Within TASK, PbZrO₃ [R3̄c, no. 167] (+4.5% shear strain between [1-100] and [0001]) (remark: doubtful) is found to have a hole effective mass m_h* harmonically averaged over directions of 0.866 m0.
MnAl₂TiO₆ [R3, no. 146] (+0.5% biaxial strain in the (0001) plane) was studied in LC-ωPBE (remark: not the ground state), where its calculated VBM–CBM gap equals 8.8 eV.
RbCuMnTe₂ [I4̄m2, no. 119] (-1.2% uniaxial strain along [001]) was studied in MACE-MPA-0 (machine-learned potential), where its strain energy E_s equals 0.338 meV atom⁻¹ and its σ (uniaxial, tension positive) equals -0.298 GPa.
MgAl₂SnO₆ [P3̄m1, no. 164] (at 6 GPa) was studied in HSE06+D3, where its calculated lowest direct band-gap energy E_dir equals 1.696 eV and its median energy of optical transitions equals 12.96 eV.
Within SCAN+rVV10, Cu₂Au₃Sn [Cmmm, no. 65] is found to have a calculated VBM–CBM gap of 0.0 eV.
Within optB88-vdW, Hf₃ScBi₂As₂ [P3m1, no. 156] is found to have a ΔH_f of -0.7 eV per atom.
Hf₄Ga₂GeC [P3̄m1, no. 164] was studied in PBEsol, where its ΔH_f equals -0.6 eV per atom.
Within MS2, Cr3Mo3Si2 [R-3] (at 5 GPa) is found to have a N(E) within ~0.4 eV of E_F of 0.583 states/eV per atom.
wurtzite-derived Zn₂PN₃ (-1.2% uniaxial strain along [100]) was studied in r2SCAN, where its mean atomic volume equals 10 Å³/atom.
Zn2AuAl [P4/mmm] was studied in PBEsol, where its mean atomic volume equals 15 Å³/atom.
Within EAM (force field), Pt₄Au₂Ag₃ [C2/m, no. 12] is found to have a mean atomic volume of 16 Å³/atom.
Li₂MgSiS₄ [I4̄, no. 82] (-1% biaxial strain in the (001) plane) was studied in B1WC, where its calculated VBM–CBM gap equals 4.5 eV.
CaNiO₂ [P4/mmm, no. 123] was studied in LDA, where its N(E) within ~0.2 eV of E_F equals 0.696 states/eV per atom, its ⟨v_F⟩ equals 2.278 10⁵ m/s, its DOS spin polarization near E_F equals -44.83 % and its highest spin magnetic moment among all atomic sites equals 0.329 Bohr magnetons.
C₃H₅AuClN [P2₁/m, no. 11] (at 2 GPa) was studied in r2SCAN+D3(BJ), where its ΔV/V_0 equals -11.03 %.
ScCr₄C₄ [I4/m, no. 87] (on the lattice of YCr4C4) was studied in vdW-DF2, where its N(E) within ~0.2 eV of E_F equals 0.875 states/eV per atom.
Within r2SCAN, Be₃HgZn₃S₇ [R3m, no. 160] is found to have an effective mass of electrons of 0.39 m0.
Sr2PI [R-3m] (on the lattice of Sr2AsI) was studied in TASK (remark: doubtful), where its hole effective mass m_h* harmonically averaged over directions equals 1.178 m0.
Mo5Pt4Mn [P4/mmm] was studied in MACE-MPA-0 (machine-learned potential), where its ΔH_f equals -0.2 eV per atom.
C₁₆H₄F₁₀N₄ [P1̄, no. 2] was studied in DSH (remark: doubtful: the step to a band edge, which was taken from another method's bands, may not hold here), where its calculated lowest direct band-gap energy E_dir equals 5.090 eV.
BaPd₃Ge [Imma, no. 74] was studied in PBEsol, where its compression modulus equals 88 GPa.
Within HSE06, body-centered cubic V (+1.5% uniaxial strain along [111]) is found to have a calculated VBM–CBM gap of 0.0 eV. When unstrained V (Im-3m) is measured, the band gap is 0 eV (a metal, no gap).
Within PBEsol, CuInSn [P4mm] (at 1 GPa) is found to have a N(E) within ~0.2 eV of E_F of 0.407 states/eV per atom.
Cd2Zn4Se3S3 [P1] was studied in PET-OMAD-S (machine-learned potential), where its mean atomic volume equals 22 Å³/atom.
Within PET-OMat-S (machine-learned potential), LuIn₂BiTe₄ [P2/m, no. 10] (on the lattice of LaIn2BiTe4) is found to have an isotropic shear modulus μ (Hill approximation) of 15.11 GPa, a VRH Young's modulus of 36.66 GPa, a Poisson's ratio (Hill) of 0.213, a longitudinal sound velocity v_l (polycrystalline) of 2.546 km/s, a v_t (polycrystal) of 1.538 km/s and an elastic-constant Debye temperature T_D of 152.6 K.
Within PBEsol, BeCd₅S₂Te₄ [P3m1, no. 156] is found to have an isotropic shear modulus μ (Hill approximation) of 14.70 GPa, a VRH Young's modulus of 39.98 GPa, an elastic modulus C11 of 64.78 GPa, an elastic modulus C12 of 35.98 GPa and an elastic modulus C13 of 35.22 GPa.
Hg₂Cd₃Se₄Te [Imm2, no. 44] (+2% biaxial strain in the (100) plane) was studied in r2SCAN, where its lattice parameter along the a axis equals 4.342 Å, its length of lattice vector b equals 4.517 Å, its unit cell dimension c equals 31.62 Å, its theoretical density equals 6.329 g/cc, its ⟨d_NN⟩ equals 2.707 Å and its minimum first-shell coordination distance d_min of Cd equals 2.682 Å.
TlSe-type InTe (-0.8% biaxial strain in the (100) plane) was studied in PBEsol, where its strain energy E_s equals 0.757 meV atom⁻¹ and its direction-averaged in-plane stress σ_ip (positive for tension) equals -0.493 GPa.
CsInVCl₆ [P312, no. 149] (spins parallel) was studied in HLE16, where its total magnetic moment per atom equals 0.3 μB/atom.
KBaP [F-43m] (+1.2% biaxial strain in the (110) plane) was studied in LDA, where its calculated VBM–CBM gap equals 1.1 eV.
Within HSE06, CaMgPb₂P₄ [I4̄, no. 82] is found to have a theoretical density of 4.402 g/cc, a ⟨d_NN⟩ of 2.616 Å, a lattice parameter along the a axis of 6.214 Å, a unit cell dimension c of 11.78 Å and an average distance from the Pb site to its 4 nearest neighbors of 2.604 Å.
ordered Cs₁.₅Rb₀.₅Se [Ibam, no. 72] was studied in LAK (remark: doubtful: it includes the strain energy of another functional's geometry), where its energy relative to the P4̄m2 ordering equals -4.362 meV atom⁻¹.
HfVSe₃Te [Pm, no. 6] (spins alternating (001) planes) was studied in HSEsol, where its calculated VBM–CBM gap equals 0.0 eV.